Task: estimate the DFT (r2SCAN) result for TaNbSi (P3m1, no. 156).
Answer: E_form 0.0 eV atom⁻¹

Q: What does DFT-PBE give for SrAlSi (P-6m2, no. 187)?
A: The E_form is -0.4 eV atom⁻¹.

Q: What does WC give for WSiC2 (R3m, no. 160) (remark: doubtful: it includes the strain energy of another functional's geometry)?
A: The E_form is 0.3 eV atom⁻¹.

Task: estimate the DFT (LDA) result for GaAl2PN2 (P3m1, no. 156).
Answer: E_form -0.8 eV atom⁻¹

Q: What does DFT (r2SCAN) give for NbMoN2 (Pmm2, no. 25)?
A: The E_form is -0.9 eV atom⁻¹.

Task: estimate the DFT-PBEsol result for V3HfCN3 (P4mm, no. 99).
Answer: E_form -1.1 eV atom⁻¹

Q: What does SevenNet-0 (machine-learned potential) give for FeB-type titanium monosilicide?
A: The E_form is -0.8 eV atom⁻¹.
Measurements on TiSi (Pnma) find a formation enthalpy of -143 kJ/mol (mass spectrometry).

Q: What does DFT (r2SCAN) give for NbW2 (I4/mmm, no. 139)?
A: The E_form is -0.1 eV atom⁻¹.

Task: estimate the DFT (r2SCAN) result for MoRuSi (F-43m, no. 216).
Answer: E_form -0.3 eV atom⁻¹

Q: What does DFT-PBEsol give for CdZnSe2 (P3m1, no. 156)?
A: The E_form is -0.6 eV atom⁻¹.

Task: estimate the DFT-PBEsol result for ZrNbSi2 (R-3m, no. 166).
Answer: E_form -0.5 eV atom⁻¹

Q: What does SCAN give for ZrPtGe (F-43m, no. 216) (remark: doubtful: it includes the strain energy of another functional's geometry)?
A: The E_form is -1.3 eV atom⁻¹.

Task: estimate the DFT (LDA) result for B8PN7 (P3m1, no. 156) (remark: doubtful: it includes the strain energy of another functional's geometry).
Answer: E_form -1.2 eV atom⁻¹

Task: estimate the r2SCAN+rVV10 result for Rb2PdF6 (Fm-3m, no. 225) (remark: doubtful: it includes the strain energy of another functional's geometry).
Answer: E_form -2.4 eV atom⁻¹

Task: estimate the DFT-PBE result for RhPtRuAl3 (P4mm, no. 99).
Answer: E_form -0.9 eV atom⁻¹

Task: estimate the DFT-PBEsol result for CoPtAgAl3 (P4mm, no. 99).
Answer: E_form -0.5 eV atom⁻¹

Task: estimate the DFT (LDA) result for Zr2CN (P-6m2, no. 187).
Answer: E_form -1.6 eV atom⁻¹

Q: What does DFT-PBEsol give for Li3Al2 (R-3m, no. 166)?
A: The E_form is -0.2 eV atom⁻¹.

Q: What does DFT-PBEsol give for TiVSi2 (P4/mmm)?
A: The E_form is -0.2 eV atom⁻¹.

Q: What does PET-MAD-S 1.6 (machine-learned potential) give for Hf2WCN2 (P3m1, no. 156)?
A: The E_form is -1.0 eV atom⁻¹.

Task: estimate the DFT-PBEsol result for rocksalt lutetium monosulfide (Fm-3m, no. 225).
Answer: E_form -2.0 eV atom⁻¹
Experiment gives it a formation enthalpy of -416.6 kJ/mol (powder, 298 K, Knudsen effusion mass spectrometry with Gibbs-Duhem integration).

Task: estimate the PET-OMAD-S (machine-learned potential) result for BV2 (P-3m1).
Answer: E_form -0.2 eV atom⁻¹

Q: What does PW91 give for TiZr2N3 (I4/mmm, no. 139)?
A: The E_form is -2.0 eV atom⁻¹.

Q: What does DFT (r2SCAN) give for calcium acetylide-I?
A: The E_form is -0.2 eV atom⁻¹.
Experimentally, CaC2 (I4/mmm) has a formation enthalpy of -62.7 kJ/mol, or -0.217 eV/atom (298 K).